Simulation summary

We ran GGA-PBE on ZrTi2N3 (space group P-3m1) and found that its mean atomic volume is 10.5 Å³/atom.

When a (11-20)-oriented MoP surface (space group P-6m2) (6.4 Å film) is calculated with GGA-PBEsol, the surface energy per unit area is 2.67 J/m².

When the O_N defect (next to 1 In and 3 Y) in Y3Al2InN6 (space group P31m) (16.7% O) is calculated with r2SCAN meta-GGA, the calculated energy gap between occupied and unoccupied states is 0.000 eV.

When the (10-10) surface of PbCdS2 (space group R-3m) (6.9 Å film) is calculated with PBE0@PBE, the calculated Eg^dir is 2.718 eV.

We ran HSE06@PBE on the (010) surface of GeSiO4 (space group Cmmm) (9.2 Å film) and found that its VBM depth below vacuum is 8.87 eV.

When the Si_B defect (site 1 of 4) in B12AsP (space group R3m) (1 in 48) is calculated with r2SCAN+D3(BJ), the calculated width of the largest electronic gap close to EF is 2.334 eV and the calculated energy gap between occupied and unoccupied states is 0.000 eV.

We ran r2SCAN0 on the neutral Te_i defect in Sb4Te5Se (space group P1) (30-atom cell) and found that its calculated width of the largest electronic gap close to EF is 0.980 eV and its calculated energy gap between occupied and unoccupied states is 0.980 eV.

When ReSSe (space group P-3m1) is calculated with GGA-PBEsol, the calculated band gap is 0.00 eV. Experiment gives ReSSe (alloy, P-1) an optical gap of 1.39 eV (exciton peak in optical absorption).